Task: estimate the PBEsol on HSE06 bands + spin-orbit coupling result for WSTe in P-3m1 (+1.6% biaxial strain in the (0001) plane).
Answer: directionally averaged electron mobility at room temperature 68.58 cm²/Vs, average electron mobility in the strained plane at room temperature 98.18 cm²/Vs, electron drift mobility at room temperature, perpendicular to the strain plane 9.374 cm²/Vs, hole mobility at room temperature averaged over x, y and z 178.8 cm²/Vs, average hole mobility in the strained plane at room temperature 266.4 cm²/Vs and hole mobility μ⊥ at room temperature (perpendicular to the strain plane) 3.764 cm²/Vs

Q: What does DFT (PBEsol) give for tetragonal Y₂LuGaO in P4/mmm (at 15 gigapascals)?
A: The mean atomic volume is 17.3 Å³/atom.

Task: estimate the EAM (force field) result for PdCu2Al in F-43m.
Answer: elastic tensor component C11 90.72 GPa, elastic tensor component C12 114.4 GPa and elastic tensor component C44 56.21 GPa

Q: What does DFT (PBEsol) give for hexagonal RuNi₂Cu in P-6m2 (+1% equibiaxial strain in (11-20))?
A: The minimum optical phonon frequency ω_min at the Γ point (imaginary modes negative) is 92.77 cm⁻¹.

Task: estimate the r2SCAN+D3(BJ) result for monoclinic C₂HgN₂S₂ in C2/m (remark: without LO-TO splitting).
Answer: maximum zone-center phonon frequency (no LO-TO splitting) 2143 cm⁻¹
As measured, it has a highest zone-centre phonon of 2112 cm⁻¹ (Raman spectroscopy).

Task: estimate the r2SCAN+D3(BJ) result for rhombohedral H₆O₂ICl in R3m.
Answer: calculated E_gap 5.13 eV

Task: estimate the r2SCAN+rVV10 result for tetragonal NbAu₃ in P4/mmm.
Answer: density of states within about 0.2 eV of the Fermi energy 0.532 states/eV per atom and average vF 6.398 10⁵ m/s

Q: What does DFT (PBEsol) give for tetragonal Al₃P₂Sb in I-4m2 (with the lattice vectors of Al₃P₂As) (remark: without LO-TO splitting)?
A: The maximum zone-center phonon frequency (no LO-TO splitting) is 456 cm⁻¹.